Simulation summary

According to DFT (PBEsol), PtCu₃Al₈ [C222] ((100) plane strained biaxially by -1%) has a longest Cu bond length in the first coordination shell of 2.599 Å and an ε_zz (z normal to the (100) plane) of 0.791 %.
According to rev-vdW-DF2, Ge2BiSb3Te8 [Pm] (-0.75% biaxial strain in the (001) plane) has a unit-cell edge length a of 7.401 Å, a b of 4.262 Å, a lattice constant c of 14.15 Å, a crystallographic density D_x of 6.577 g/cm^3, a ⟨d_NN⟩ of 2.976 Å and a minimum first-shell distance around Ge of 2.834 Å.
According to DFT-LDA, cubic perovskite PbTiO₃ (initial space group: Pm-3m) has a cell volume per atom of 11.7 Å3/atom. Experimentally, PbTiO3 (P4mm) has a volume of 12.66 Å³/atom (90 K, diffraction).
At the r2SCAN meta-GGA level, Tl2LiSbI6 [Fm-3m] (on the lattice of Cs2LiSbI6) shows a theoretical E_g (direct) of 2.405 eV.